[r2SCAN] Y3Sc3AsS5 [Cm, No. 8]: formation energy = -2.1 eV/atom
[HSE06] Cd3HgZn2S6 [P3m1, No. 156], substitutional Al impurity at the Cd site (site 1 of 3), 1/12 substitution (remark: doubtful: it includes the strain energy of another functional's geometry): substitution energy = 0.1 eV
[r²SCAN+D3(BJ)] WSSe [Pm, No. 6], neutral vacant W site (next to 2 S and 4 Se), calculated in a cell of 24 atoms: mean outward shift of the defect site's first shell of neighbours = -0.007 Å, largest shift of a host atom = 0.505 Å
[PBEsol] Y4AgIn [P4/mmm, No. 123], (110)-oriented surface, 10.0 Å thick layer: surface energy = 1.0 J/m2
[optB88-vdW] La2Ir4Sn3Ge [P-4m2, No. 115], neutral vacant Ir site (site 3 of 3), relative to the pure elements, supercell of 30 atoms (remark: doubtful: it includes the strain energy of another functional's geometry): formation energy = -0.1 eV
[LDA] KGeTe3 [P-1, No. 2], (001)-oriented surface, 13.0 Å thick layer: calculated band gap = 0.6 eV
[optB88-vdW] Cu11Ga3 [Pm]: density of states within about 0.4 eV of the Fermi level = 0.289 states/eV per atom
[HSE06] Ti2WNi [P4/mmm, No. 123], (110)-oriented surface, 6.6 Å thick layer: work function = 4.4 eV
[PBEsol] NaLiCaBr4 [Cm, No. 8] (remark: doubtful): longitudinal speed of sound in a polycrystal = 2.658 km/s, transverse speed of sound in a polycrystal = 1.398 km/s, elastic Debye temperature = 153.1 K
[SG4] Mg6AgAl [I4/mmm, No. 139], (100)-oriented surface, 4.5 Å thick layer (remark: doubtful): density of states within about 0.2 eV of the Fermi level = 0.548 states/eV per atom
[r²SCAN+rVV10] Cr4Fe5 [I4/mmm]: density of states within about 0.4 eV of the Fermi level = 0.650 states/eV per atom, spin polarisation near the Fermi level = 21.03 %, largest spin moment on one atom = 2.569 μB
[HSE06] NbRu5Si4 [P4/mmm], (110) surface, 8.2 Å film: work function = 4.8 eV
[GFN1-xTB (tight binding)] Zr3TiSe8 [P-3m1] (remark: doubtful: it relaxed to a cell whose proportions differ from the given one's by over 8%): calculated band gap = 0.0 eV
[PBEsol] SrGd2O4 [Fd-3m], neutral O vacancy, 28-atom cell: mean outward shift of the defect site's first shell of neighbours = 0.078 Å, largest shift of a host atom = 0.098 Å
[HSE06] TiMo2Ga2 [P4/mbm, No. 127], (100)-oriented surface, 13.3 Å thick layer (remark: doubtful: it includes the strain energy of another functional's geometry): surface energy = 2.9 J/m2
[LDA] La5GeSe4 [I4/m, No. 87], neutral native Se interstitial, calculated in a cell of 30 atoms: density of states within about 0.4 eV of the Fermi level = 0.395 states/eV per atom
[PBEsol] Pb3TiSn2O9 [P3m1, No. 156], substitutional Bi impurity at the Pb site (site 3 of 3), 1/6 substitution: substitution energy = 1.5 eV
[rVV10] TaNb5Co7 [R3m] (remark: doubtful: it includes the strain energy of another functional's geometry): formation energy = -0.2 eV/atom
[BLYP] BaAl2Se2Te2 [Cccm], neutral Al vacancy, 28-atom cell: net spin moment of the cell = 0.999 μB, largest spin moment on one atom = 0.366 μB
[PBEsol] InBiS2 [P21/m], (010) surface, 11.1 Å film: surface energy = 0.3 J/m2
[revTPSS] ScTaC2 [Pmmn, No. 59], substitutional B impurity at the C site (next to 2 Sc and 4 Ta), x_B = 12.5%: density of states within about 0.4 eV of the Fermi level = 0.230 states/eV per atom
[LDA] Ge3As2P [C2/m, No. 12], nanosheet, layer count 2: ionization energy = 5.2 eV
[r2SCAN] ferroelectric LiNbO3 [R3c], Pd substituting for Li, 1 in 14: net spin moment of the cell = 1 μB, largest spin moment on one atom = 0.772 μB
[r²SCAN+D3(BJ)] 1T'-TaTe2 [C2/m]: lattice constant a = 14.81 Å, lattice constant b = 3.660 Å, lattice constant c = 9.453 Å; vs measured: a = 14.76, b = 3.63, c = 9.32 Å (X-ray diffraction at room temperature, on the paper's own axes)